Crystal & Symmetry & Case & Method & Remark & Result & expt. \\
\hline
In$_4$CdMgO$_8$ & F$\bar{4}$3m, #216 & - & r2SCAN+rVV10 & - & calculated smallest valence-to-conduction band gap at the same k-point 2.045 eV & - \\
InNbC2 & P63mc & +2.4% biaxial strain in the (11-20) plane, other dimensions held & HSE06@PBE & - & calculated band gap E$_g$ 1.3 eV & - \\
Pb3HfTi2O9 & P4mm & - & GGA-PBE & - & harmonic mean of the directional hole effective masses 0.588 m₀ & - \\
MnVNb & Imma, #74 & - & r²SCAN & doubtful & net spin moment 0.3 μB per atom & - \\
lithium indium telluride & P$\bar{4}$m2, #115 & - & rev-vdW-DF2 & - & harmonic mean of the directional hole effective masses 0.284 m₀ & - \\
SnSiO$_4$ & P2, #3 & (100) in-plane biaxial strain of +0.8% & GGA-PBEsol & - & calculated band gap E$_g$ 2.2 eV & - \\
Al$_2$GaAs$_3$ & I$\bar{4}$m2, #119 & (001) in-plane biaxial strain of -2% & GGA-PBEsol & - & calculated smallest valence-to-conduction band gap at the same k-point 1.159 eV & - \\
CdMn$_5$Se & P4/mmm, #123 & +1.6% equibiaxial strain in (001), other strain components zero & GGA-PBEsol & - & electronic DOS in a window of about ±0.4 eV centered on the Fermi energy 0.844 states/eV per atom; largest atomic spin magnetic moment 3.293 μB; strain energy per atom 5.378 meV per atom; average of the two in-plane principal stresses (tension taken as positive) 3.691 GPa & - \\
Al$_2$CoCu & P4/mmm, #123 & - & PET-OMat-S (machine-learned potential) & - & volume 12 A^3/atom & - \\
zinc telluride & P6$_3$mc, #186 & +1% strain applied along the [0001] axis & r2SCANh & - & calculated band gap E$_g$ 2.5 eV & unstrained ZnTe (phase not stated): band gap = 2.26 eV (300 K, direct; zincblende and wurtzite not distinguished) \\
Zn$_3$Cd$_3$SSe$_5$ & P3m1, #156 & - & GGA-PBEsol & - & Debye characteristic temperature from elastic data 220.3 K & - \\
AuIn3 & C2/m & -0.75% biaxial strain in the (001) plane & PET-MAD-S 1.6 (machine-learned potential) & doubtful: it relaxed to a cell whose proportions differ from the given one's by over 8% & volume 25 A^3/atom & - \\
Ga$_3$AlP$_4$ & P$\bar{4}$3m, #215 & +2.4% equibiaxial strain in (001), other strain components zero & WC & - & harmonic mean of the directional hole effective masses 0.218 m₀ & - \\
NbBaO$_3$ & P6$_3$/mmc, #194 & - & SevenNet-l3i5 (machine-learned potential) & - & enthalpy of formation -2.7 eV atom⁻¹ & - \\
Hf$_2$Se$_3$S & - & 2D sheet, uniaxial ε = +0.8% along the shortest lattice translation & revTPSS & - & E$_{vac}$ − E$_{VBM}$ 5.7 eV & - \\
InGaSe2 & R3m & - & PBEsol+D3(BJ) & - & average electron effective mass 0.08 m₀ & - \\
Sr$_3$AsSb & Pm$\bar{3}$m, #221 & under an applied pressure of 1.5 GPa & PET-OMat-S (machine-learned potential) & - & volume 38 A^3/atom & - \\
manganese selenate & Cmcm, #63 & alternating spin-up and spin-down (001) planes & MS2 & - & calculated smallest valence-to-conduction band gap at the same k-point 1.147 eV & - \\
NbTaO$_5$ & Pmn2$_1$, #31 & (001) in-plane biaxial strain of +3% & LDA & - & longest Nb–neighbour distance in the first coordination sphere 2.201 angstrom; lattice strain perpendicular to the (001) planes -2.437 % & - \\
CuSbSe2 & R3m & - & LAK & doubtful: it includes the strain energy of another functional's geometry & enthalpy of formation 0.0 eV atom⁻¹ & CuSbSe2 (Pnma): formation enthalpy = -98.49 kJ/mol, or -0.2552 eV/atom (powder, 298 K, EMF) \\
PbAgAs & P4$_2$/mmc, #131 & under an applied pressure of 3 GPa & SevenNet-l3i5 (machine-learned potential) & - & volume 27 A^3/atom & - \\
cesium tin(IV) iodide & Fm$\bar{3}$m, #225 & (001) in-plane biaxial strain of +0.75% & GGA-PBEsol & - & calculated band gap E$_g$ 0.0 eV & - \\
ScSi2NbO8 & I-4m2 & -1.2% biaxial strain in the (110) plane & MACE-MPA-0 (machine-learned potential) & - & strain energy per atom 3.127 meV per atom; average of the two in-plane principal stresses (tension taken as positive) -3.873 GPa & - \\
HfSiO4 & Cmmm & +2.4% biaxial strain in the (100) plane, other dimensions held & GGA-PBE & without LO-TO splitting & highest phonon wavenumber at q = 0 (without LO–TO splitting) 779 1/cm & unstrained HfSiO4 (I41/amd): highest zone-centre phonon = 1018 cm⁻¹ (Raman spectroscopy) \\
PdBeF$_6$ & R$\bar{3}$, #148 & (0001) in-plane biaxial strain of -3.6% & GGA-PBE & - & lattice strain perpendicular to the (0001) planes 2.344 % & - \\
ruthenium & - & - & GGA-PBEsol & - & a 2.689 angstrom; length of lattice vector c 4.250 angstrom; density ρ 12.61 g/cm³; mean distance to the closest neighbouring atom 2.632 angstrom; shortest Ru nearest-neighbour distance 2.632 angstrom; longest Ru–neighbour distance in the first coordination sphere 2.689 angstrom & a = 2.706, c = 4.281 Å (single crystal, 293 K, X-ray diffraction), density = 12.41 g/cm³ (hexagonal, 293 K) \\
germanium monosulfide & - & 2D sheet & GGA-PBE & doubtful: it relaxed to a cell whose proportions differ from the given one's by over 8% & E$_{vac}$ − E$_{VBM}$ 5.0 eV & - \\
Al$_7$Ni & I4/mmm, #139 & +3.6% equibiaxial strain in (001), other strain components zero & GGA-PBEsol & - & calculated band gap E$_g$ 0.0 eV & - \\
zinc iodide & - & 2D sheet & PET-OMat-S (machine-learned potential) & without LO-TO splitting & highest phonon wavenumber at q = 0 (without LO–TO splitting) 203 1/cm & - \\
Hg$_2$BaSi$_2$Se$_7$ & Pc, #7 & (001) in-plane biaxial strain of +3% & GGA-PBEsol & - & strain energy per atom 4.083 meV per atom; average of the two in-plane principal stresses (tension taken as positive) 0.790 GPa & - \\
gallium selenide & - & 2D sheet & LDA & - & electron affinity χ 3.8 eV & - \\
PbGeSe$_3$ & P3m1, #156 & (0001) in-plane biaxial strain of -1.5% & GGA-PBE & - & electronic DOS in a window of about ±0.2 eV centered on the Fermi energy 0.392 states/eV per atom & - \\